Simulation summary

* TiO2 [P3121, #152], under uniaxial strain of +1.6% in the [1-100] direction: MACE-MPA-0 (machine-learned potential) energy relative to the unstrained cell 0.628 meV/atom, uniaxial stress, positive in tension 0.639 GPa
* Sn2CGe [Pmm2]: r2SCAN lowest optical phonon at the zone centre (negative if imaginary) 79.93 cm⁻¹
* MgAl2S2Se2 [R-3m, #166], -2.4% (0001) biaxial strain, out-of-plane dimension fixed: LDA hole mass (harmonic mean over directions) 0.826 m_e, energy relative to the unstrained cell 11.25 meV/atom, mean in-plane stress, positive in tension -3.614 GPa
* Cd4Zn4STe7 [Cm, #8]: MACE-MPA-0+D3(BJ) (machine-learned potential) (remark: without LO-TO splitting) top optical phonon 264 cm⁻¹
* Mg3CdTe4 [P-43m], +3.38% shear strain between [001] and [110]: HSE06@PBE computed smallest direct gap 2.397 eV [measured: Mg3CdTe4 (alloy, F-43m): band gap 2.8 eV (film)]
* HfTi3Si8 [Amm2, #38], (100) plane strained biaxially by -3%: r²SCAN+rVV10 density of states within about 0.4 eV of the Fermi level 0.236 states/eV per atom
* MnCoAs4 [P2/m]: revPBE (remark: doubtful: it includes the strain energy of another functional's geometry) energy of formation -0.2 eV per atom
* cubic Li3Bi: PBE+D3(BJ) mean electron mass 0.34 electron masses
* KMgAs [P4/nmm], on the lattice of KMgSb: r2SCAN (remark: doubtful) hole mass (harmonic mean over directions) 0.889 m_e
* cubic perovskite MgSnO3: PBE density 4.862 g/cm³, mean distance to the nearest neighbour 2.180 Å, lattice constant a 4.026 Å, mean distance from the Mg site to its 12 nearest neighbours 2.847 Å
* Sr2HfMnO6 [P4/mmm, #123], at a pressure of 15 GPa: PBEsol (remark: not the ground state) largest spin moment on one atom 2.600 μB
* CdZn2Se3 [P3m1, #156]: PET-OMAD-S (machine-learned potential) volume 24 Å³ per atom
* SrCaTi2O6 [I-42m, #121], (001) plane strained biaxially by -3.6%: r²SCAN+D3(BJ)-ATM (remark: without LO-TO splitting) top optical phonon 882 cm⁻¹
* BeSe [P42/mnm]: r2SCAN volume 18 Å³ per atom
* Sb5GaN4As2 [P31m, #157], at the lattice parameters of In5GaN4As2: SevenNet-0 (machine-learned potential) (remark: without LO-TO splitting) top optical phonon 560 cm⁻¹
* TiSn2S3Se3 [P3m1, #156], (0001) plane strained biaxially by +1.6%: r²SCAN+rVV10 (remark: doubtful) mean electron mass 0.89 electron masses
* GdVO4 [I41/amd, #141], (110) plane strained biaxially by -1%: PBE net moment 1.2 μB per atom
* Cs4HFCl2 [Cmmm, #65]: PBE energy of formation -1.6 eV per atom
* LaYAl2O6 [I-42m, #121], (001) plane strained biaxially by -2%: optB86b-vdW mean electron mass 0.66 electron masses
* RuNi3Si8 [Cmmm]: SevenNet-0 (machine-learned potential) (remark: without LO-TO splitting) top optical phonon 323 cm⁻¹
* Y3In5N8 [Cmm2]: PW91 computed smallest direct gap 1.193 eV
* Mg2CdZn3O6 [P3m1, #156]: PBE volume 11 Å³ per atom
* Ga3TeSeS, 2D slab: r2SCAN (remark: doubtful) hole mass (harmonic mean over directions) 3.845 m_e
* Au5Ga [R32, #155]: MACE-MPA-0 (machine-learned potential) elastic constant C11 122.3 GPa, elastic constant C12 120.7 GPa, elastic constant C13 108.9 GPa, elastic constant C33 152.6 GPa, elastic constant C44 2.78 GPa